Calculated properties

Calculations on HfZn3 in R-3m with DFT (r2SCAN) yield a bulk modulus of 113 GPa.
Calculations on CaLa3Mn2TiNbO12 in P1 with r2SCAN+U yield a bulk modulus of 153 GPa.
With DFT (r2SCAN), we obtain for orthorhombic NbVO<sub>5</sub> in Pnma a bulk modulus of 115 GPa.
With r2SCAN+U, we obtain for triclinic ZnCo<sub>3</sub>Fe<sub>7</sub>GeO<sub>16</sub> in P1 a bulk modulus of 188 GPa.
Calculations on monoclinic Ba<sub>6</sub>Hf<sub>3</sub>TaMoTcO<sub>18</sub> in Pm with DFT (r2SCAN) yield a bulk modulus of 171 GPa.
With r2SCAN+rVV10, we obtain for hexagonal Bi<sub>2</sub>Se<sub>3</sub> in P6<sub>3</sub>/m a bulk modulus of 28 GPa. In the lab, Bi2Se3 (rhombohedral tetradymite, R-3m) shows a bulk modulus of 53 GPa (300 K, high-pressure powder XRD).
With DFT (r2SCAN), we obtain for tetragonal MgNi<sub>2</sub>Pd<sub>9</sub>Te<sub>2</sub> in P4/mmm a bulk modulus of 137 GPa.
Calculations on trigonal Al<sub>2</sub>MoO<sub>6</sub> in P-31m with DFT (r2SCAN) yield a bulk modulus of 261 GPa.
With DFT (r2SCAN), we obtain for cubic ZrO<sub>2</sub> in Pa-3 a bulk modulus of 234 GPa. When ZrO2 (ZrO2 type, 7-coordinated, P21/c) is measured, the bulk modulus is 210 GPa.
Calculations on rhombohedral Fe<sub>6</sub>CoGe in R-3m with DFT (r2SCAN) yield a bulk modulus of 169 GPa.
Calculations on Cu2GeSiO6 in Pmma with r2SCAN+U yield a bulk modulus of 51 GPa.
Calculations on orthorhombic (ClO<sub>2</sub>F)(ClO<sub>3</sub>F) in P2<sub>1</sub>2<sub>1</sub>2<sub>1</sub> with r2SCAN+rVV10 yield a bulk modulus of 10 GPa.